Calculated properties

YLu$_3$Zr$_2$P$_6$ [Amm2], +1.5% biaxial strain parallel to (010) | PBEsol (remark: without LO-TO splitting) | highest phonon wavenumber at q = 0 (without LO–TO splitting) 356 cm⁻¹
Pb$_2$Zn$_2$S$_3$Se [P3m1] | PBEsol (remark: without LO-TO splitting) | highest phonon wavenumber at q = 0 (without LO–TO splitting) 308 cm⁻¹
TiO$_2$(B) | PBEsol (remark: without LO-TO splitting) | highest phonon wavenumber at q = 0 (without LO–TO splitting) 836 cm⁻¹ [experiment: TiO2 (C2/m): highest zone-centre phonon 857 cm⁻¹ (nanostructure, Raman spectroscopy)]
CsCo$_2$P$_2$ [I4/mmm] | PBEsol (remark: without LO-TO splitting) | highest phonon wavenumber at q = 0 (without LO–TO splitting) 400 cm⁻¹
BaZnO$_2$ [P3$_1$21] | HSE06 (remark: without LO-TO splitting) | highest phonon wavenumber at q = 0 (without LO–TO splitting) 627 cm⁻¹
TaO [R-3m] | PBEsol (remark: without LO-TO splitting) | highest phonon wavenumber at q = 0 (without LO–TO splitting) 323 cm⁻¹
TiCr$_2$SiC$_4$ [P3m1] | MACE-MPA-0 (machine-learned potential) (remark: without LO-TO splitting) | highest phonon wavenumber at q = 0 (without LO–TO splitting) 639 cm⁻¹
ThSe$_2$Cl$_2$ [C2/m] | HSE06+D3(BJ) (remark: without LO-TO splitting) | highest phonon wavenumber at q = 0 (without LO–TO splitting) 302 cm⁻¹
Mg$_3$CdO$_4$ [C2/m] | PBEsol (remark: without LO-TO splitting) | highest phonon wavenumber at q = 0 (without LO–TO splitting) 548 cm⁻¹
MgHg$_2$Te$_3$ [Imm2], at a pressure of 4 GPa | HSE06 (remark: without LO-TO splitting) | highest phonon wavenumber at q = 0 (without LO–TO splitting) 285 cm⁻¹
Ir$_4$Cu$_3$ [R3], at a pressure of 10 GPa | HSE06 (remark: without LO-TO splitting) | highest phonon wavenumber at q = 0 (without LO–TO splitting) 244 cm⁻¹
KNa$_3$S$_2$ [P-4m2] | PBEsol (remark: without LO-TO splitting) | highest phonon wavenumber at q = 0 (without LO–TO splitting) 222 cm⁻¹
ZnCd$_2$Al$_3$Bi$_3$Se$_3$ [Cm], keeping the ZnCd$_2$Al$_3$Bi$_3$Te$_3$ lattice | r2SCAN (remark: without LO-TO splitting) | highest phonon wavenumber at q = 0 (without LO–TO splitting) 301 cm⁻¹
La$_2$PdZnAs$_2$O$_2$ [P-4m2], +2.4% biaxial strain in (110), no Poisson relaxation | r2SCAN (remark: without LO-TO splitting) | highest phonon wavenumber at q = 0 (without LO–TO splitting) 415 cm⁻¹
Zn$_3$Hg$_2$Te$_5$ [R3m], keeping the Cd$_3$Hg$_2$Te$_5$ lattice | PBEsol (remark: without LO-TO splitting) | highest phonon wavenumber at q = 0 (without LO–TO splitting) 162 cm⁻¹
trigonal K$_2$SiH$_6$ | LDA (remark: without LO-TO splitting) | highest phonon wavenumber at q = 0 (without LO–TO splitting) 1765 cm⁻¹ [experiment: K2SiH6 (Fm-3m): highest zone-centre phonon 1739 cm⁻¹ (powder, Raman)]
SnPAsO$_6$ [P312] | PBEsol (remark: without LO-TO splitting) | highest phonon wavenumber at q = 0 (without LO–TO splitting) 767 cm⁻¹
MoSTe [P-6m2] | HSE06+D3(BJ) (remark: without LO-TO splitting) | highest phonon wavenumber at q = 0 (without LO–TO splitting) 471 cm⁻¹
K$_2$PdH$_6$ [Fm-3m], keeping the Rb$_2$PdH$_6$ lattice | r2SCAN+D3(BJ)-ATM (remark: without LO-TO splitting) | highest phonon wavenumber at q = 0 (without LO–TO splitting) 1954 cm⁻¹
Cd$_2$Zn$_3$SeTe$_4$ [R3m] | PBEsol (remark: without LO-TO splitting) | highest phonon wavenumber at q = 0 (without LO–TO splitting) 197 cm⁻¹
cubic ReO$_3$ [Pm-3m], at a pressure of 6 GPa | PET-OMAD-S (machine-learned potential) (remark: without LO-TO splitting) | highest phonon wavenumber at q = 0 (without LO–TO splitting) 758 cm⁻¹
Ne [Pm-3n] | LDA (remark: without LO-TO splitting) | highest phonon wavenumber at q = 0 (without LO–TO splitting) 203 cm⁻¹
inverse Heusler Mn2RuSn [F-43m] | PBEsol (remark: doubtful: the cells may be in different spin or electronic states, so their differences needn't come from the stated change; without LO-TO splitting) | highest phonon wavenumber at q = 0 (without LO–TO splitting) 239 cm⁻¹
AgHfNbO5 [C2/c] | r2SCAN (remark: without LO-TO splitting) | highest phonon wavenumber at q = 0 (without LO–TO splitting) 912 cm⁻¹
Sc$_2$SnSb [R-3m], keeping the Sc$_2$SnAs lattice | PBEsol (remark: without LO-TO splitting) | highest phonon wavenumber at q = 0 (without LO–TO splitting) 296 cm⁻¹
BaSrPdGa [R3m], at a pressure of 2 GPa | PBEsol (remark: without LO-TO splitting) | highest phonon wavenumber at q = 0 (without LO–TO splitting) 197 cm⁻¹
VRhZn [P4/nmm], -1% biaxial strain parallel to (001) | HSE06 (remark: without LO-TO splitting) | highest phonon wavenumber at q = 0 (without LO–TO splitting) 376 cm⁻¹
Pd$_3$Se$_2$ [R32], at a pressure of 5 GPa | HSE06 (remark: without LO-TO splitting) | highest phonon wavenumber at q = 0 (without LO–TO splitting) 237 cm⁻¹
Tl$_2$ICl [Amm2], +1% biaxial strain parallel to (001) | rVV10 (remark: without LO-TO splitting) | highest phonon wavenumber at q = 0 (without LO–TO splitting) 113 cm⁻¹
TaVWRu [P4mm], -4.5% axial strain in the [110] direction | r2SCAN (remark: without LO-TO splitting) | highest phonon wavenumber at q = 0 (without LO–TO splitting) 306 cm⁻¹
Al$_4$BSb$_5$ [R3m] | r2SCAN (remark: without LO-TO splitting) | highest phonon wavenumber at q = 0 (without LO–TO splitting) 542 cm⁻¹
LaBrI2 [Cmcm], +1.5% biaxial strain in the (010) plane | rVV10 (remark: without LO-TO splitting) | highest phonon wavenumber at q = 0 (without LO–TO splitting) 152 cm⁻¹